{"compound": "rhombohedral Bi1 Cr1 Te2", "space_group": "R-3m, rhombohedral", "system": "at 3 GPa", "method": "HSE06", "calculated band-gap energy [eV]": 0.0}
{"compound": "Ta3Pb", "space_group": "I-42m", "method": "HSEsol", "calculated band-gap energy [eV]": 0.0, "experiment": "Ta3Pb (Pm-3n): band gap 0 eV (a metal, no gap)"}
{"compound": "orthorhombic Fe5 In2 Si1", "space_group": "Fmmm, orthorhombic", "system": "at the lattice parameters of Fe₅Al₂Si", "method": "HSE06", "calculated band-gap energy [eV]": 0.0}
{"compound": "alpha-Sr2CrO4", "space_group": "I4/mmm", "system": "spins parallel", "method": "PBEsol", "calculated band-gap energy [eV]": 0.0, "experiment": "Sr2CrO4 (I4/mmm): band gap 0.3 eV (film, in-plane optical conductivity)"}